First-principles data

| compound | symmetry | case | method | remark | result | experiment |
|---|---|---|---|---|---|---|
| half-Heusler MgCuSn | - | - | r2SCAN+SOC | - | density of states within about 0.2 eV of the Fermi energy 0.335 states/eV per atom; ⟨v$_F$⟩ 9.977 10⁵ m/s | - |
| BaLu$_2$As$_2$ | I4/mmm | - | HSE06 | - | bulk modulus 37 GPa | - |
| cuprite (Cu$_2$O) | - | - | HSE06 | - | calculated band gap E$_g$ 1.96 eV | band gap 2.17 eV (cuprite, single crystal, 1.2 K, optical absorption) |
| MnPd$_3$O$_6$ | Cmmm | - | HSE06 | - | largest local magnetic moment (spin contribution) 4.443 μ_B | - |
| Zr$_3$Cu$_4$Si$_2$ | P-62m | on the lattice of Zr3Cu4Ge2 | PBEsol | doubtful | room-temperature resistivity 87.3 μΩ-cm | - |
| MgSiN2 | R3m | on the lattice of MgGeN2 | r2SCANh | - | calculated band gap E$_g$ 2.25 eV | unstrained MgSiN2 (wurtzite-type superstructure, orthorhombic, Pna21): band gap 5.6 eV (powder, X-ray absorption and emission spectroscopy) |
| In2Al2N3Sb | Pm | - | PBEsol | - | V/N 16.5 A^3/atom | - |
| La$_2$CuAuZn$_4$Ge$_2$ | Amm2 | - | HSE12s | - | calculated band gap E$_g$ 0.00 eV | - |